PdNi2AuIn6 (space group Pm) by DFT (PBEsol) -> heat of formation -0.25 eV atom⁻¹
BaCa2Cd (space group Cmcm) by r2SCAN meta-GGA -> heat of formation -0.18 eV atom⁻¹
Sb4S2Se3Te (space group Pm) by HSE06+D3(BJ) (remark: doubtful: it includes the strain energy of another functional's geometry) -> heat of formation -0.18 eV atom⁻¹
CsRbLiSb (space group P21/m) by HSE06 hybrid DFT (remark: doubtful: it includes the strain energy of another functional's geometry) -> heat of formation -0.53 eV atom⁻¹
PdCuIn (space group P-6m2) by r2SCAN meta-GGA -> heat of formation -0.26 eV atom⁻¹
LiSr2AgP2 (space group P-6m2) by DFT (PBEsol) -> heat of formation -0.89 eV atom⁻¹
W2Re2S5Te3 (space group P3m1) by DFT-LDA (remark: doubtful: it includes the strain energy of another functional's geometry) -> heat of formation -0.48 eV atom⁻¹
Cu5AgSe (space group P4/mmm) by r2SCAN meta-GGA -> heat of formation 0.08 eV atom⁻¹
Ag2FeV3O10 (space group Pm) by PBE+U -> heat of formation -1.80 eV atom⁻¹
Mg2CuGaSe4 (space group Aem2) by PET-MAD-S 1.6 (machine-learned potential) -> heat of formation -0.99 eV atom⁻¹
CrZrNbN3 (space group I4mm) by r2SCAN meta-GGA (remark: doubtful) -> heat of formation -1.24 eV atom⁻¹
CaCuBi (space group Pnma) by DFT (PBEsol) -> heat of formation -0.49 eV atom⁻¹
cesium oxide (space group Pnnm) by SCAN -> heat of formation -1.10 eV atom⁻¹; vs experiment: Cs2O (R-3m): formation enthalpy -345.9 kJ/mol (298 K, thermochemical tables)
KScSe2 (space group P3m1) by DFT (PBEsol) -> heat of formation -1.53 eV atom⁻¹
TiPtPb (space group F-43m) by SCAN+rVV10 -> heat of formation -0.77 eV atom⁻¹
MoSnTe4 (space group Cmc2_1) by r²SCAN+rVV10 -> heat of formation -0.07 eV atom⁻¹